La4ZnIn in P4/mmm | HSE | density of states within about 0.2 eV of the Fermi level 1.092 states/eV per atom
KRbNa2ZrTe4 in P2 | HSE | volume 44 Å³ per atom
titanium(II) telluride (TiTe) in Pnma | GGA-PBEsol | volume 21 Å³ per atom; vs experiment: TiTe (P63/mmc): volume 20.34 Å³/atom (diffraction)
ordered PbGe0.75Sn0.25 in Cm | WC (remark: doubtful: it includes the strain energy of another functional's geometry) | formation energy 0.2 eV per atom
CaAu2GaAl in I-4m2, on the lattice of CaZn2GaAl | GGA-PBEsol | phonon-limited resistivity at 300 K 16 μΩ cm
TiIn in Pmma | TPSS | formation energy -0.1 eV per atom
AgGaSe2O8 in C2/m | GGA-PBEsol (remark: doubtful) | hole mass (harmonic mean over directions) 3.243 m_e
RhNiSi4 in R-3m | TPSS | volume 14 Å³ per atom
zinc telluride (ZnTe) in P6422, -2.4% uniaxial strain along [1-100], other dimensions held | GW (G0W0@r2SCAN) | calculated band gap 1.5 eV; vs experiment: unstrained ZnTe (F-43m): band gap 2.26 eV (298 K)
wurtzite gallium monoarsenide | PET-OMAD-S (machine-learned potential) | mean lattice thermal conductivity at 300 K 27.82 W/(m K) | lattice thermal conductivity across the c axis at 300 K 28.17 W/(m K) | lattice thermal conductivity along the c axis at 300 K 27.13 W/(m K) | mean lattice thermal conductivity at 300 K with a single isotope of each element 28.26 W/(m K); vs experiment: GaAs (F-43m): thermal conductivity 0.46 W/(cm K) (300 K), thermal conductivity 46 W/(m K) (high resistivity), thermal conductivity 0.44 W/(cm K)
Au2InGaO4 in Pnnm | HSE | calculated smallest direct gap 1.110 eV
HgCd3S3Se in R3m | LDA | calculated smallest direct gap 0.317 eV
AgCuSc2S4 in I-42m | r²SCAN | hole mass (harmonic mean over directions) 1.304 m_e | highest zone-centre vibration of the computed cell 345.4 cm⁻¹
Mg2Sc2Ni in I4/mmm | GGA-PBEsol | density of states within about 0.2 eV of the Fermi level 0.559 states/eV per atom | shear modulus (Hill average) 34.66 GPa | Young's modulus (Hill average) 87.27 GPa | elastic constant C11 134.2 GPa | elastic constant C12 21.94 GPa | elastic constant C13 44.66 GPa
Cd3Pb2STe4 in R3m | r²SCAN | formation energy -0.4 eV per atom
ordered Cd0.5Mg0.5Te in P4/mmm | WC | lowest optical phonon at the zone centre (negative if imaginary) 28.52 cm⁻¹
MgLa2 in Cmcm, -0.5% biaxial strain in the (001) plane | GGA-PBEsol (remark: without LO-TO splitting) | highest zone-center phonon 197 cm⁻¹
ordered HgSe0.125Te0.875 in P-42m | Stillinger-Weber (force field) | lowest optical phonon at the zone centre (negative if imaginary) 36.12 cm⁻¹
PdAl5 in I4/mcm | r²SCAN | density of states within about 0.4 eV of the Fermi level 0.249 states/eV per atom
Hf2Mo in I4/mmm | r2SCAN+rVV10 | formation energy 0.0 eV per atom
Li5Cd4 in P-3m1, on the lattice of Li5In4 | r²SCAN | mean distance to the nearest neighbour 2.891 Å | mean distance from the Cd site to its 14 nearest neighbours 3.116 Å
TaTi2Si3C6 in P3m1 | GGA-PBEsol | lowest optical phonon at the zone centre (negative if imaginary) 48.85 cm⁻¹
TlMgBiBr6 in P312 | PET-OMat-S (machine-learned potential) | bulk modulus 14 GPa
Y2BiSbSe6 in Pm | GGA-PBEsol | bulk modulus 54 GPa